| Crystal | Symmetry | Case | Theory | Remark | Semilocal electron affinity χ = E_vac − E_C [eV] | IE (semilocal DFT) [eV] | measured |
|---|---|---|---|---|---|---|---|
| MgS(110) surface | F-43m | - | r2SCAN+rVV10 | - | 2.72 | 6.83 | - |
| Ag(C5H5N)(SCN) | P212121 | (101)-oriented surface | r2SCAN+rVV10 | about 1.2 eV less on a face of like energy | 2.67 | 5.24 | - |
| Na2Pd3O4(001) surface | Immm | - | r2SCAN+rVV10 | - | 1.15 | 1.76 | - |
| CuIn3P2S2(001) surface | P-4m2 | - | r2SCAN+rVV10 | - | 4.87 | 5.18 | - |
| ordered Mg0.5Zn0.5S(100) surface | P-4m2 | - | r²SCAN | from the mean of two faces 0.6 eV apart | 3.39 | 6.56 | - |
| β-Ga2O3(100) surface | - | - | r2SCAN+rVV10 | - | 4.27 | 7.32 | electron affinity = 4 eV (single crystal, (100) face, photoemission spectroscopy) |
| MgGa2GeN4(110) surface | I-42m | - | r²SCAN | from the mean of two faces 0.9 eV apart | 3.43 | 6.02 | - |
| ScGaO3(11-20) surface | P63cm | - | r²SCAN | - | 2.86 | 6.79 | - |
| Ba3SrMg2Si4O14 | Cm | (001) surface | r2SCAN+rVV10 | - | -1.81 | 3.37 | - |
| GeAs2Se4 | R-3m | (0001) surface | r2SCAN+rVV10 | - | 4.56 | 5.04 | - |
| Cu2GaAlS4(101) surface | I-4 | - | r2SCAN+rVV10 | - | 3.63 | 5.49 | - |
| CuAu-I ordered In0.5Ga0.5As(100) surface | - | - | r2SCAN+rVV10 | - | 4.67 | 5.02 | - |